First-principles data

Formula  Symmetry  Case  Functional  Remark  Result  lab value
MnFe2Co8Ni  Cmm2  -  PBEsol  doubtful  mean density of states in a window of roughly ±0.4 eV centred on EF 1.239 states/eV per atom; electron spin polarization in an energy window around EF -36.07 %; highest spin moment of any atom 2.455 μB  -
tetragonal Y3Sc4InN8  P-4m2  substitutional Se on the N site (Se_N) (site 2 of 4), 1 out of 16  PBEsol  -  calculated HOMO-LUMO gap 0.000 eV  -
tetragonal CaMnAsH(100) surface  P4/nmm  thickness t = 3.8 Å  mBEEF  doubtful: it includes the strain energy of another functional's geometry  E_surf 0.8 J m⁻²  -
NbTi5Si6  Immm  Ge substituting for Si (site 1 of 3), 1 in 12  PET-OMat-S (machine-learned potential)  -  substitution energy 0.2 eV  -
hexagonal HfZr6In  P-6m2  neutral native In interstitial (In_i), vs. pure elements, 24 atoms/cell  r2SCAN  -  defect formation energy 2.2 eV  -
Cs2KMoBrCl5  I4mm  -  PBEsol  -  cell volume per atom 31 A^3/atom  -
Ti3CrN4  Cmmm  -  r2SCAN  -  net magnetization 0.2 μB per atom  -
rhombohedral Mg2YPd4Al(11-20) surface  R-3m  thickness t = 9.0 Å  r2SCAN  -  E_surf 1.2 J m⁻²  -
trigonal Y3Pt2Au3  P31m  substitutional Lu on the Y site (Lu_Y), 1 out of 9  rMS-RPBEl  -  mean density of states in a window of roughly ±0.4 eV centred on EF 0.534 states/eV per atom  -
orthorhombic TiCo7Ni  Imm2  -  PBEsol  -  mean density of states in a window of roughly ±0.4 eV centred on EF 1.171 states/eV per atom; electron spin polarization in an energy window around EF -54.81 %; highest spin moment of any atom 1.389 μB; formation energy referenced to the I4/mmm phases of TiNi8 and TiCo8 8.058 meV atom⁻¹  -
rhombohedral HfTaVC2  R3m  substitutional Si on the C site (Si_C) (next to 3 Ta and 3 V), 1 out of 14  HISS  doubtful: the average over energy may be far from the value at the Fermi level itself, and can even change the other way  mean density of states in a window of roughly ±0.4 eV centred on EF 0.315 states/eV per atom  -
NaCl-type BaTe  -  -  HSE06  -  cell volume per atom 44 A^3/atom  volume 42.62 Å³/atom (diffraction)
rhombohedral Rb4PbBr6  R-3c  neutral Rb vacancy (V_Rb) (6-fold site), vs. pure elements, 44 atoms/cell  LDA  doubtful: it includes the strain energy of another functional's geometry  defect formation energy 4.3 eV  -
monoclinic RuCo2CuAl4  C2/m  -  BLYP  -  mean density of states in a window of roughly ±0.4 eV centred on EF 0.409 states/eV per atom  -
TiNbC2  P4/mmm  neutral Ti-on-Nb antisite, 32-atom cell, from the pure elements  PET-MAD-S 1.6 (machine-learned potential)  -  defect formation energy -0.7 eV  -
hexagonal Zr6FeGaSn  P-6  -  PET-OMat-S (machine-learned potential)  -  transverse sound velocity vt of the polycrystalline aggregate 2.614 km s⁻¹; θD from the mean sound velocity 316.4 K  -